Simulation summary

When LaMgCu2 (P63/mmc, hexagonal) (compare: mixture) is calculated with DFT (PBEsol), the PBEsol equilibrium volume is 20.00 Å³/atom and the E_form at the PBEsol level is -0.134 eV atom⁻¹. When BaZnOTe (P63mc, hexagonal) (compare: mixture) is calculated with DFT (PBEsol), the PBEsol equilibrium volume is 25.01 Å³/atom and the E_form at the PBEsol level is -1.661 eV atom⁻¹. We ran DFT (PBEsol) on La2ZnNiO6 (R-3, rhombohedral) (compare: mixture) and found that its PBEsol equilibrium volume is 11.33 Å³/atom and its E_form at the PBEsol level is -2.342 eV atom⁻¹. Experimentally, CsAu (Pm-3m) has a volume of 38.60 Å³/atom (293 K, diffraction). We ran DFT (PBEsol) on CsCl-type CsAu (Pm-3m, cubic) (compare: structure) and found that its PBEsol equilibrium volume is 36.02 Å³/atom and its E_form at the PBEsol level is -0.172 eV atom⁻¹.